Computed values

compound, space group, system, method, volume [Å³/atom], experiment
Ta2Al3, P4/m, -, HSE, 16.2, -
SnSiO4, I41/a, -, r²SCAN, 9.7, -
CaAgI5Br, P1, -, PET-OMAD-S (machine-learned potential), 36.6, -
K4GaBr5, I4, -, DFT-LDA, 31.2, -
NbO (niobium monoxide), Pm-3m, +1% uniaxial deformation along [111], HSE, 12.4, unstrained NbO (Pm-3m): volume = 12.44 Å³/atom (diffraction)
LaCdO2Br, I4mm, -, GGA-PBEsol, 20.9, -
NbVF6, I4/mmm, +1.5% biaxial strain in the (001) plane, r²SCAN, 16.7, -
WNi2, Immm, -, OFR2, 12.0, -
InTl2, I4/mmm, -, vdW-DF-cx, 27.8, -
TiV3C2, P3m1, -, r²SCAN, 11.3, -
BeCu2GeTe4, I-42m, -, GGA-PBEsol, 25.1, -
BeCdO2, I-42d, at 6 gigapascals, r²SCAN, 10.0, -
AgAlS2 (silver aluminum sulfide), P3m1, -3% (0001) biaxial strain, PET-MAD-S 1.6 (machine-learned potential), 17.6, unstrained AgAlS2 (P3m1): volume = 18.14 Å³/atom (diffraction)
KInH2, Cmcm, -, DFT-LDA, 19.5, -
BeZnS2, P-4m2, -, SCAN, 16.7, -
La2InCd, P4/mmm, -, r²SCAN, 30.8, -
TiVMoPt, F-43m, -, DFT-LDA, 14.2, -
Ir2In2B, Immm, at 3 GPa, HSE, 15.5, -
SnGe, P-6m2, -0.75% uniaxial deformation along [0001], GFN1-xTB (tight binding), 28.3, -
Zr2RuRh, Fm-3m, -, r²SCAN, 17.5, -
MgTaCu2, Pmmm, -, r²SCAN, 14.9, -
ScNbAl4, F-43m, -, r2SCANh, 16.6, -
HfTi2Te6, P-31m, -, r2SCAN+rVV10, 28.5, -
Cd5SSe4, R3m, -, r²SCAN, 28.1, -
SnGe3Se2Te2, Cm, -, HSE, 26.7, -
Zr4RuCu, Cmmm, -0.5% (100) biaxial strain, r²SCAN, 19.1, -
CaSnS2, P4/mmm, -3% (001) biaxial strain, B3LYP, 23.9, -
Au3VSe4, P-43m, +0.75% (110) biaxial strain, r2SCAN+rVV10, 26.6, -
Sr4SSe3, Cmmm, -, PET-OMat-S (machine-learned potential), 30.4, -
La3YIn4O12, Pm, -, GGA-PBEsol, 13.6, -
Ga2STe2, Imm2, -, r²SCAN, 29.2, -
TiSnPtSe6, P3m1, +2.4% biaxial strain in the (0001) plane, SCAN+rVV10, 23.8, -